Calculated properties

We ran r2SCAN meta-GGA on VRuSi [I4mm] (on the lattice of MoRuSi) and found that its density of states within about 0.2 eV of the Fermi level is 0.786 states/eV per atom, its mean Fermi velocity is 2.922 10⁵ m/s, its Drude plasma energy (mean over directions) is 4.059 eV, its Drude plasma energy (in the basal plane) is 3.718 eV, its Drude plasma energy (along c) is 4.665 eV and its resistivity times mean free path, ρλ (mean over directions) is 10.98 10⁻¹⁶ Ω m².
When Sb2S2Se [R-3m] is calculated with DFT-LDA, the energy of formation is -0.28 eV per atom.
We ran r2SCAN meta-GGA on ScSbSe [P4/nmm] (+4.5% uniaxial strain along [001]) and found that its mean transverse strain is -0.482 %.
We ran SG4 on Fr2KLaI6 [Fm-3m] and found that its volume is 53.5 Å³ per atom.
When K3F2Cl [P-3m1] is calculated with WC, the energy of formation is -2.61 eV per atom.
When AuAg2Zn [P4/mmm] is calculated with HSE06 hybrid DFT, the volume is 16.8 Å³ per atom.
When zinc-blende SiGe (+1% biaxial strain in the (110) plane) is calculated with GLLB-SC, the computed band gap is 0.85 eV. Experiment gives Si0.5Ge0.5 (alloy, amorphous) an optical gap of 1.45 eV (film, hydrogenated a-Si,Ge:H, about 50 at.% Ge, glow discharge, Tauc plot).
We ran r2SCAN meta-GGA on AlInSiS [Cc] and found that its energy of formation is -0.38 eV per atom.
When MoSiC2 [P63mc] is calculated with GGA-PBEsol, the energy of formation is 0.28 eV per atom.
We ran SCAN on TiPdAu [I4mm] (-1.5% biaxial strain in the (110) plane, other dimensions held) and found that its density of states within about 0.2 eV of the Fermi level is 0.413 states/eV per atom, its mean Fermi velocity is 4.362 10⁵ m/s, its energy relative to the unstrained cell is 10.47 meV/atom and its mean in-plane stress, positive in tension is -7.764 GPa.
We ran SevenNet-l3i5 (machine-learned potential) on Ti4C2GeSn [P-6m2] and found that its bulk modulus is 131 GPa.
We ran HLE16 on MgZnO2 [C222] (on the lattice of CdZnO2) and found that its computed smallest direct gap is 3.352 eV. In experiments on MgZnO2 (alloy, P63mc), the band gap is 4.5 eV (film).
We ran r2SCAN meta-GGA on BeZnSnPbP4 [I-4] (remark: doubtful) and found that its mean electron mass is 0.32 electron masses.
When ScPtGa [P-6m2] is calculated with HSE06 hybrid DFT (remark: without LO-TO splitting), the top optical phonon is 240 cm⁻¹.
When NbMoPt4 [Pmmm] is calculated with vdW-DF3-opt1, the energy of formation is -0.56 eV per atom.
We ran vdW-DF-C09 on Cd2Al [Cmmm] and found that its volume is 19.8 Å³ per atom.
We ran DFT-LDA on CsLiTeCl6 [P312] and found that its volume is 30.3 Å³ per atom.
We ran GGA-PBEsol on RbMg3ZnPAs2 [Pmm2] (on the lattice of CsMg3ZnPAs2) (remark: doubtful) and found that its mean electronic relative permittivity is 8.193 and its long-wavelength refractive index (mean over directions) is 2.862.
We ran HSE06 hybrid DFT on NiC2N2SeS [Cm] and found that its largest spin moment on one atom is 1.549 μB.
We ran Stillinger-Weber (force field) on Cd3ZnSe3Te [Pm] (-1.6% biaxial strain in the (010) plane) and found that its lowest optical phonon at the zone centre (negative if imaginary) is 69.11 cm⁻¹.
We ran HSE06 hybrid DFT on InB2AsSb2 [P3m1] and found that its energy of formation is 0.26 eV per atom.
We ran r2SCAN meta-GGA on Y2SiGeO7 [P21/m] (remark: doubtful) and found that its hole mass (harmonic mean over directions) is 4.277 m_e.
When AuInSe2 [R-3m] is calculated with GGA-PBEsol (remark: without LO-TO splitting), the top optical phonon is 256 cm⁻¹.
We ran MACE-MPA-0 (machine-learned potential) on AgScGeO4 [I-4] and found that its bulk modulus is 49 GPa.
When BaZn2Sb [P4mm] is calculated with AM05, the resistivity times mean free path, ρλ (in the basal plane) is 22.82 10⁻¹⁶ Ω m² and the resistivity times mean free path, ρλ (along c) is 24.70 10⁻¹⁶ Ω m².
When CsIn4Br5 [I4/m] (on the lattice of CsIn4I5) is calculated with HSE06 hybrid DFT, the computed smallest direct gap is 3.165 eV.
When WTi2Si6 [C222] is calculated with PET-OMAD-S (machine-learned potential), the energy of formation is -0.59 eV per atom.
We ran HSE06 hybrid DFT on In2AlGaP2Sb2 [Cm] (-2.4% biaxial strain in the (010) plane, other dimensions held) and found that its computed band gap is 1.28 eV.
When BaIr2Pd [R3m] is calculated with r2SCAN+rVV10, the computed band gap is 0.00 eV.
We ran BEEF-vdW on MgHgS2 [I41/amd] and found that its computed band gap is 0.00 eV.
We ran PBE0-1/3 on Rb3KO2 [P-4m2] and found that its volume is 24.7 Å³ per atom.
We ran MACE-MPA-0 (machine-learned potential) on BaSr2Cu6Ga3 [C2/m] and found that its energy of formation is -0.25 eV per atom.